DFT results

1. K3NbO8 (I-42m): r2SCAN mean atomic volume 15.0 Å3/atom
2. PdSi (P4/nmm): PET-OMat-S (machine-learned potential) (remark: without LO-TO splitting) top zone-centre optical mode 329 cm^-1
3. Zr2VRe3 (P6_3/mmc): PBE magnetization M 0.00 Bohr magnetons per atom
4. ZnS (P6_3/mmc): PET-OMat-S (machine-learned potential) ΔE (vs. P3m1 phase) 343.2 meV atom⁻¹
5. rock-salt PbSe (Fm-3m), +1% biaxial strain in the (001) plane: PBEsol strain energy Es 2.536 meV atom⁻¹, average in-plane stress (tensile positive) 1.373 GPa
6. CuZnF4 (Cmmm): SevenNet-0 (machine-learned potential) formation enthalpy -1.86 eV/atom
7. LaCuOSe (P4/nmm), biaxial ε∥ = -0.8%, (001) plane: GW (G0W0@PBE) calculated bandgap energy 2.52 eV [lab value: unstrained LaCuOSe (P4/nmm): band gap 2.8 eV (direct)]
8. TiSn2S3Se3 (P3m1), biaxial ε∥ = -2.25%, (0001) plane: PBE+D3(BJ) out-of-plane strain ε⊥ for the (0001) orientation 1.640 %
9. Rb2NaSbI6 (P4/mmm): PBEsol formation enthalpy -1.12 eV/atom
10. Hf6CO (P312): MACE-MPA-0 (machine-learned potential) formation enthalpy -0.96 eV/atom
11. Sn3Al (P-6m2): PBE mean atomic volume 25.4 Å3/atom
12. face-centered cubic Au: PBEsol mean atomic volume 17.0 Å3/atom [lab value: volume 16.88 Å³/atom (293 K, diffraction)]